Calculated properties

| formula | symmetry | case | method | remark | result | lab value |
|---|---|---|---|---|---|---|
| MgZnO2 | No. 164 | - | r2SCAN+D3(BJ)-ATM | - | V/N 9.4 Å^3/atom | - |
| Sr2TiRuO6 | No. 87 | +3% uniaxial strain along [001] | r²SCAN | - | V/N 12.2 Å^3/atom | - |
| ReO3-type WO3 | - | +1.6% uniaxial strain along [001] | SevenNet-l3i5 (machine-learned potential) | - | V/N 14.6 Å^3/atom | unstrained WO3 (P21/c): volume = 13.22 Å³/atom (diffraction) |
| rock-salt ZrN | Fm-3m | -1.5% biaxial strain in the (001) plane | PBE | - | electronic density of states near the Fermi level (within about 0.2 eV) 0.329 states/eV per atom; ⟨vF⟩ 10.16 10⁵ m/s; energy difference ΔE with respect to the unstrained lattice 10.97 meV/atom; average in-plane stress (tensile positive) -9.782 GPa | - |
| TaNb2ZrN4 | No. 160 | - | PET-MAD-S 1.6 (machine-learned potential) | - | E_f -1.32 eV atom⁻¹ | - |
| SnSSe | - | free-standing 2D crystal | PBEsol | doubtful | EA 5.39 eV | - |
| hcp Ni | P63/mmc | -2.4% biaxial strain in the (11-20) plane | CHGNet 0.3.0 (machine-learned potential) | - | energy difference ΔE with respect to the unstrained lattice 11.51 meV/atom; average in-plane stress (tensile positive) -6.277 GPa | - |
| Zr2VRu3Si3 | No. 38 | - | PBEsol | - | V/N 14.8 Å^3/atom | - |
| HfS2 | - | free-standing 2D crystal | PBE | - | lowest q = 0 optical phonon frequency ν_opt (minus sign if imaginary) 142.5 cm⁻¹ | - |
| SrSnO3 | I4/mcm | on the lattice of SrTiO3 | PBE | - | theoretical energy gap 2.76 eV | unstrained SrSnO3 (perovskite, Pnma): optical gap = 4.06 eV |
| Sc2YAlO6 | No. 187 | - | MACE-MPA-0 (machine-learned potential) | - | G_VRH 47.48 GPa; E_VRH 128.3 GPa; C11 215.5 GPa; C12 161.7 GPa; C13 87.25 GPa; C33 204.1 GPa | - |
| NdNi9In2 | No. 127 | - | PBE | - | cell parameter a 8.265 Å; unit cell dimension c 4.867 Å | a = 8.262, c = 4.847 Å (YNi9In2 type) |
| In2Ga3AlAs6 | No. 8 | +0.5% biaxial strain in the (001) plane | PBEsol | - | cell parameter a 15.31 Å; b-axis length 4.112 Å; unit cell dimension c 9.749 Å; density 5.152 g/cm^3; average distance from each atom to its closest neighbor 2.484 Å; shortest In nearest-neighbour distance 2.581 Å | - |
| Li8ZrO6 | No. 148 | - | PET-OMat-S+D3(BJ) (machine-learned potential) | - | V/N 8.7 Å^3/atom | - |
| FeCr2Te4 | No. 227 | - | MACE-MPA-0 (machine-learned potential) | - | V/N 26.0 Å^3/atom | - |
| beta-Si3N4 | - | - | PBE0@PBE | - | theoretical energy gap 6.49 eV | Si3N4 (amorphous): band gap = 5.0 eV (298 K) |